Simulation summary

Si-III, -2.4% biaxial strain in the (001) plane, other dimensions held
functional: PET-MAD-S 1.6 (machine-learned potential)
total energy per atom referenced to zero strain: 14.71 meV atom⁻¹
mean in-plane stress σ∥ (positive = tensile): -5.629 GPa

AlIn2Zr in I4/mmm
functional: r²SCAN
ΔEf: -0.35 eV/atom

HfPt2Se5Te in P3m1
functional: HSE06+D3(BJ)
theoretical energy gap: 0.32 eV

hcp Co in P6_3/mmc, +1% uniaxial strain along [1-100]
functional: GGA-PBEsol
remark: without LO-TO splitting
maximum zone-center phonon frequency (no LO-TO splitting): 266 cm⁻¹

CdGaAlSTeSe2 in P1
functional: GGA-PBEsol
one-third of the trace of the high-frequency dielectric tensor: 7.255
long-wavelength refractive index n∞ averaged over polarisation directions: 2.693

CsVOBr3Cl in P1
functional: r2SCAN+rVV10
D_calc: 3.897 g/cm^3
mean NN distance: 2.312 Å
lattice constant b: 6.385 Å
⟨d⟩ from the Cs site to its 14 NNs: 3.745 Å

chalcopyrite AgAlTe2, -1.6% biaxial strain in the (110) plane
functional: HSE
theoretical energy gap: 2.12 eV
experiment: unstrained AgAlTe2 (I-42d): band gap 2.27 eV (300 K, room-temperature measurement quoted from Tell et al.)

Si7Sn in R3, +1.5% biaxial strain in the (0001) plane
functional: MS2
mean atomic volume: 19.8 Å³/atom